Computed values

tetragonal Ti$_2$NiZn$_5$ (space group I4/mmm, no. 139) | DFT (r2SCAN) | calculated band gap: 0.00 eV
monoclinic KCN (space group Cc, no. 9) | HSE12 | calculated band gap: 7.60 eV
triclinic Hf$_{12}$Te$_3$S (space group P1, no. 1) | hybrid DFT (HSE06) | calculated band gap: 0.00 eV
monoclinic LuSi (space group P2$_1$/m, no. 11) | DFT (r2SCAN) | calculated band gap: 0.00 eV; vs experiment: LuSi (Cmcm): band gap 0 eV (metallic, no gap)
tetragonal V$_4$GaSi (space group P4/mmm, no. 123) | DFT (r2SCAN) | calculated band gap: 0.00 eV
InAl2NAs2 (space group P3m1), (11-20) surface, 5.8 Å film | DFT (r2SCAN) | calculated band gap: 0.98 eV
AlB2PAs2 (space group Imm2) | DFT (r2SCAN) | calculated band gap: 0.96 eV
V5GaGe2 (space group I4/mcm), (101) surface, 4.3 Å film | DFT (r2SCAN) | calculated band gap: 0.00 eV
HfTi3Ta4Cr4 (space group P2/m) | hybrid DFT (HSE06) | calculated band gap: 0.00 eV
monoclinic BaVAs$_2$O$_8$ (space group C2/m, no. 12), (100) slab, 8.2-Å-thick slab | hybrid DFT (HSE06) | calculated band gap: 1.93 eV
cubic PdTl$_2$Cl$_6$ (space group Fm-3m, no. 225) | HSE12 | calculated band gap: 2.54 eV
monoclinic Sr$_3$LaPd$_4$As$_4$ (space group C2/m, no. 12) | hybrid DFT (HSE06) | calculated band gap: 0.00 eV
tetragonal TaRu$_5$Si$_4$ (space group P4/mmm, no. 123), (110) slab, 6.2-Å-thick slab | hybrid DFT (HSE06) | calculated band gap: 0.00 eV
CsCl-type OsAl, (110) slab, 10.6-Å-thick slab | hybrid DFT (HSE06) | calculated band gap: 0.00 eV; vs experiment: bulk OsAl (Pm-3m): band gap 0 eV (a metal, no gap)
tetragonal CaLaSe$_2$ (space group I4$_1$/amd, no. 141), (001) slab, 14.8-Å-thick slab | HISS | calculated band gap: 0.00 eV
hexagonal Au$_5$Cu (space group P-62m, no. 189), (10-10) slab, 4.2-Å-thick slab | hybrid DFT (HSE06) | calculated band gap: 0.00 eV
cubic MgYScAl (space group F-43m, no. 216), (110) slab, 10.0-Å-thick slab | DFT (LDA) | calculated band gap: 0.00 eV
Pt$_2$SnBi, (001)-oriented film, approximately 15 Å in thickness, {10-10}-oriented in the parent hexagonal frame, arsenic in place of the outermost bismuth | DFT-PBEsol | calculated band gap: 0.00 eV
tetragonal Ru$_3$Ir$_2$NiAl$_2$ (space group P4/mmm, no. 123), (110) slab, 9.6-Å-thick slab | hybrid DFT (HSE06) | calculated band gap: 0.00 eV
monoclinic TeSePtS$_6$ (space group Cm, no. 8) | HSE06+D3 | calculated band gap: 1.16 eV
tetragonal Au$_4$Si (space group I-42m, no. 121) | HSEsol | calculated band gap: 0.00 eV
monoclinic In$_2$AlAs$_3$ (space group C2, no. 5), (100) slab, 12.6-Å-thick slab | HSE12 | calculated band gap: 1.82 eV
V5Mo7 (space group C2/m), (100) surface, 19.4 Å film | DFT (r2SCAN) | calculated band gap: 0.00 eV
AlIn2Ga3As2Sb4 (space group C222) | HSE12s | calculated band gap: 0.00 eV
monoclinic Sb$_2$AsS$_2$ (space group C2/m, no. 12), 2D slab, 1 layer thick | HSE06+D3 | calculated band gap: 1.57 eV
CuCNSe (space group R3m) | DFT-PBEsol | calculated band gap: 1.80 eV
Ti6Bi2P (space group P-62m), (10-10) surface, 6.3 Å film | DFT-PBEsol | calculated band gap: 0.00 eV
SrAu6Si (space group R-3m), (10-10) surface, 5.8 Å film | vdW-DF2 | calculated band gap: 0.00 eV
orthorhombic inverse perovskite Sr$_3$SiO, (001) slab, 3.5-Å-thick slab | hybrid DFT (HSE06) | calculated band gap: 0.44 eV; vs experiment: Sr3SiO (Pnma): optical gap 0.84 eV (from a Tauc plot for a direct gap, at room temperature, by diffuse reflectance, on a pressed powder)
orthorhombic Al$_5$NP$_3$As (space group Imm2, no. 44), (010) slab, 3.8-Å-thick slab | HSE12 | calculated band gap: 2.55 eV
Mg$_4$IrCu$_2$, (0001)-oriented film, thickness t ≈ 14 Å (ordered-cell indices), In substitution at the outermost Mg sites | DFT-PBEsol | calculated band gap: 0.00 eV
monoclinic PdAg$_4$Sn (space group C2/m, no. 12), (010) slab, 8.5-Å-thick slab | r²SCAN+SOC | calculated band gap: 0.00 eV